HfNbTiGeO8 (space group P222)
functional: MACE-MPA-0 (machine-learned potential)
volume per atom: 10.4 Å³ per atom

Li3Cl2Br (space group Immm)
functional: LDA
volume per atom: 16.8 Å³ per atom

cubic Laves phase LaAl2 (space group Fd-3m)
functional: PET-OMat-S (machine-learned potential)
volume per atom: 22.6 Å³ per atom

SrCuO2 (space group Cmcm)
functional: PBEsol
volume per atom: 14.1 Å³ per atom

GaAl (space group R-3m)
functional: PBE
volume per atom: 17.6 Å³ per atom

MgV2O6 (space group C2/m)
functional: PBEsol
volume per atom: 13.2 Å³ per atom
observed: volume = 11.28 Å³/atom (diffraction)

Y2Sc3N5 (space group C2/m)
functional: PET-MAD-S 1.6 (machine-learned potential)
volume per atom: 12.7 Å³ per atom

Al2In2P2AsSb (space group Pmm2)
functional: PBE
volume per atom: 26.3 Å³ per atom